When CsSCN (space group #62) is calculated with DFT-r2SCAN, the formation energy is -0.6 eV per atom. In the lab, it shows a formation enthalpy of -50 kcal/mol (298 K, thiocyanate).

When β-FeB (space group #62) is calculated with r2SCAN+rVV10, the lattice constant a is 5.472 Å, the lattice constant b is 2.922 Å and the lattice constant c is 4.040 Å. As measured, it has a = 5.51, b = 2.95, c = 4.06 Å (powder, room-temperature XRD, on the paper's own axes).

When CrP4 (space group #15) is calculated with r2SCAN+D4, the formation energy is -0.4 eV per atom.

When RbAg2SbS4 (space group #154) (on the r2SCAN+rVV10 structure) is calculated with mBJ, the calculated band gap is 1.5 eV.

When hcp Re (space group P63/mmc) is calculated with DFT-PBE, the volume is 15 Å³ per atom. Experimentally, Re (P63/mmc) has a volume of 14.71 Å³/atom (diffraction).

We ran BEEF-vdW on Re4Si7 (space group #8) and found that its lattice constant a is 23.222 Å, its lattice constant b is 3.151 Å, its lattice constant c is 8.334 Å and its cell angle β is 92.70 degrees.

We ran AM05 on rocksalt RbH (space group #225) and found that its lattice constant a is 6.032 Å. Experimentally, it has a = 6.04 Å (NaCl type (B1)).

We ran r2SCAN+rVV10 on corundum-type Co4Nb2O9 and found that its lattice constant a is 5.123 Å and its lattice constant c is 14.053 Å. Experimentally, it has a = 5.177, c = 14.168 Å (Nb2Mn4O9 type).

When Li2In2GeS6 (space group #9) is calculated with r2SCAN+D4, the volume is 23 Å³ per atom. In experiments on it, the volume is 22.29 Å³/atom (296 K, diffraction).

When spinel MgCr2O4 is calculated with MS2, the formation energy is -2.5 eV per atom. Measurements on it find a formation enthalpy of -1784 kJ/mol (298.15 K, assessed experimental thermochemistry).

We ran rVV10 on C15 CaAl2 (space group Fd-3m) and found that its bulk modulus is 58 GPa. When it is measured, the bulk modulus is 47 GPa.

When rocksalt RbF is calculated with DFT-HSE06, the TO phonon at Γ is 140 cm⁻¹. In the lab, it shows a zone-centre TO phonon of 160 cm⁻¹ (far-infrared spectroscopy).